Calculations on Ti2FeIr2PdAl2 (space group No. 115) ((001) in-plane biaxial strain of +2%, no out-of-plane cell relaxation) with LAK yield a net magnetic moment μ of 0.11 μB/atom.
Calculations on LiSb3O4Cl2 (space group Amm2) with r2SCAN+rVV10 yield an effective mass of electrons of 0.56 m0.
Calculations on Ca2Cd3Se4Te (space group No. 8) with DFT (PBEsol) yield a volume per atom of 24.6 Å³ per atom.
Calculations on AlVO4 (aluminum orthovanadate) (space group No. 13) with DFT (LDA) yield an effective mass of electrons of 1.86 m0.
Measurements on InSe (R3m) find a highest zone-centre phonon of 227 cm⁻¹ (gamma (layered), Raman). With rev-vdW-DF2, we obtain for γ-indium(II) selenide (space group No. 160) (remark: without LO-TO splitting) a maximum zone-center phonon frequency (no LO-TO splitting) of 217 cm^-1.
With r2SCAN+D3(BJ), we obtain for InGa5Te3Se3 (space group No. 8) (uniaxial strain ε = +1% along [010]) an a of 17.08 Å, a unit-cell edge length b of 4.006 Å, a c lattice constant of 10.36 Å, a ρ_calc of 5.232 g/cm³, an average distance from each atom to its closest neighbor of 2.512 Å and a minimum first-shell coordination distance d_min of In of 2.606 Å.
Calculations on CaNiIn2 (space group No. 63) with DFT (r2SCAN) yield an E_form of -0.44 eV atom⁻¹.
With DFT (r2SCAN), we obtain for Sc2InN3 (space group No. 139) (external pressure of 10 GPa) an a of 3.176 Å, a c lattice constant of 13.54 Å, a ρ_calc of 6.002 g/cm³, an average distance from each atom to its closest neighbor of 2.207 Å, a minimum first-shell coordination distance d_min of N of 2.188 Å and a longest N bond length in the first coordination shell of 2.313 Å.
Experimentally, SrAuBi (P63/mmc) has a volume of 28.80 Å³/atom (diffraction). With DFT (r2SCAN), we obtain for SrAuBi (space group No. 216) a volume per atom of 30.3 Å³ per atom.
Calculations on Pb3Ge5 (space group No. 38) (at the lattice parameters of Sn3Ge5) with TPSS yield a density of electronic states g(E) within roughly 0.2 eV on either side of the Fermi level of 0.166 states/eV per atom.
With DFT (PBEsol), we obtain for ordered Sr0.5Ca0.5La2CSn (space group No. 139) a density of electronic states g(E) within roughly 0.4 eV on either side of the Fermi level of 0.374 states/eV per atom, a Hill-averaged shear modulus G_H of 41.91 GPa, an E_Hill of 101.7 GPa, a frequency of the highest optical mode at Γ in the computed cell of 420.3 cm^-1, a Poisson's ratio (Voigt–Reuss–Hill average) of 0.214 and a speed of sound (longitudinal, polycrystalline) of 4.452 km/s.
With mBEEF, we obtain for MoAs (molybdenum monoarsenide) (space group No. 63) a volume per atom of 16.1 Å³ per atom.
With hybrid DFT (HSE06), we obtain for Cs2PdSe2 (space group Immm) (on the lattice of Cs2PdS2) a computed energy band gap of 1.92 eV.
As measured, unstrained GaN (adamantine) has a band gap of 3.4 eV (300 K). With r2SCAN+D4, we obtain for rock-salt GaN (space group Fm-3m) (+4.5% biaxial strain in the (110) plane) a computed energy band gap of 0.33 eV.
Calculations on CsKPH (space group No. 156) with BEEF-vdW yield a computed minimum vertical band gap of 1.003 eV.
With DFT (r2SCAN), we obtain for Sr3PCl3 (space group No. 221) a volume per atom of 31.3 Å³ per atom.
With hybrid DFT (HSE06), we obtain for Rb2Ba2BiSb (space group No. 115) (at the lattice parameters of K2Ba2BiSb) (remark: without LO-TO splitting) a maximum zone-center phonon frequency (no LO-TO splitting) of 116 cm^-1.
Calculations on Ti2TaAl3 (space group No. 65) with hybrid DFT (HSE06) yield a θ_D from elastic constants of 493.6 K.
With mBEEF, we obtain for MgZr2 (space group No. 12) a density of electronic states g(E) within roughly 0.4 eV on either side of the Fermi level of 0.768 states/eV per atom.
With TASK, we obtain for SrMgNI (space group No. 187) a computed energy band gap of 3.37 eV.
With DFT (PBEsol), we obtain for RbLiCdO2 (space group No. 12) (under biaxial strain of +2% in the (001) plane) (remark: without LO-TO splitting) a maximum zone-center phonon frequency (no LO-TO splitting) of 480 cm^-1.
With DFT (PBEsol), we obtain for BaSnTe2 (space group No. 166) a Hill-averaged shear modulus G_H of 20.11 GPa, an E_Hill of 51.32 GPa, a single-crystal elastic constant C11 of 61.55 GPa, a single-crystal elastic constant C12 of 17.57 GPa and a single-crystal elastic constant C13 of 32.26 GPa.
Calculations on TiNb5W2Al4 (space group No. 107) with MACE-MPA-0 (machine-learned potential) (remark: doubtful: the cells may differ in a second way, such as a distortion that only some of them made, so their differences needn't come from the stated change; without LO-TO splitting) yield a maximum zone-center phonon frequency (no LO-TO splitting) of 307 cm^-1.
With HSE06+D3(BJ), we obtain for Bi3InS6 (space group No. 160) an E_form of -0.56 eV atom⁻¹.